- Sb2Se2Te in R3m: HSE06+D3(BJ) mean atomic volume 27 Å3/atom; vs lab value: volume 28.79 Å³/atom (diffraction)
- ZnPbP2 in I-42d: SevenNet-l3i5+D3(BJ) (machine-learned potential) mean atomic volume 24 Å3/atom
- TaAu3 in P-6m2: PBEsol mean atomic volume 17 Å3/atom
- B3 magnesium selenide, (001)-plane biaxial strain: -1.5%: LDA mean atomic volume 25 Å3/atom
- Rb2CaThO4 in P2/m: optB86b-vdW mean atomic volume 18 Å3/atom
- SrMgPtGe2 in I-4m2, +0.75% biaxial strain in the (001) plane: HSE12 mean atomic volume 21 Å3/atom
- BaSr3Ni4Si4 in I4mm, at 4 GPa: HSEsol+SOC mean atomic volume 20 Å3/atom
- ScNiAl in P63/mmc: r2SCAN mean atomic volume 16 Å3/atom
- Sc2SnSb in R-3m: SevenNet-0 (machine-learned potential) (remark: doubtful: it relaxed to a cell whose proportions differ from the given one's by over 8%) mean atomic volume 25 Å3/atom
- SnSi5C6 in Pmm2: r2SCAN mean atomic volume 11 Å3/atom
- ordered Ca0.2Sr0.8 in R-3m: PET-OMAD-S (machine-learned potential) mean atomic volume 49 Å3/atom
- tellurium in P3121, -0.5% [0001] uniaxial strain: PBEsol+D3 (remark: doubtful: it relaxed to a cell whose proportions differ from the given one's by over 8%) mean atomic volume 31 Å3/atom; vs lab value: unstrained Te (P3121): volume 33.99 Å³/atom (diffraction)
- chalcopyrite MgSnP2: r2SCAN mean atomic volume 25 Å3/atom
- Rh3AsP in I212121: optPBE-vdW mean atomic volume 15 Å3/atom
- CsAlBiH in P3m1: r2SCAN+D3(BJ) mean atomic volume 30 Å3/atom
- CaMgPtGaO6 in R3: MACE-MPA-0 (machine-learned potential) mean atomic volume 11 Å3/atom
- Ca2IrPtN2 in Pmmm: PBEsol mean atomic volume 16 Å3/atom
- SrCdSn2O6 in R3: PET-OMAD-S (machine-learned potential) mean atomic volume 14 Å3/atom
- magnesium pyroarsenate in C2/m, at 15 GPa: PBEsol0 mean atomic volume 10 Å3/atom; vs lab value: Mg2As2O7 (C2/m) at ambient pressure: volume 11.77 Å³/atom (diffraction)
- ordered In0.5Ga0.5Sb in Pmc21: PET-MAD-S 1.6 (machine-learned potential) mean atomic volume 32 Å3/atom
- AsSeCl in P3m1, (0001)-plane biaxial strain: -1.5%: HSE06+D3 mean atomic volume 24 Å3/atom
- CdSiN2 in I-42d: LDA mean atomic volume 11 Å3/atom
- Ga5AlN6 in P31m: PBEsol mean atomic volume 11 Å3/atom
- yttrium platinum borocarbide in I4/mmm: PET-OMat-S (machine-learned potential) mean atomic volume 13 Å3/atom
- Ca2O2Cl3 in C2/m, -1% uniaxial strain along [100]: HSE06 mean atomic volume 23 Å3/atom
- ordered AlP0.5Sb0.5 in R3m: r2SCAN mean atomic volume 25 Å3/atom
- Cs2RbKF4 in P2/m: HSE12s mean atomic volume 24 Å3/atom
- TiHfMoC3 in Imm2: AM05 mean atomic volume 11 Å3/atom
- Ti2CoAl3 in R-3m, at 4 GPa: PBEsol mean atomic volume 14 Å3/atom
- wurtzite InP in P63mc, +1.5% uniaxial strain along [1-100]: PBEsol+D3 mean atomic volume 26 Å3/atom; vs lab value: unstrained InP (F-43m): volume 25.27 Å³/atom (diffraction)
- ordered Mg0.5Zn0.5S in Cm: optB88-vdW mean atomic volume 22 Å3/atom
- LaYBi2 in R-3m, (10-10)-plane biaxial strain: +1%: r2SCAN mean atomic volume 35 Å3/atom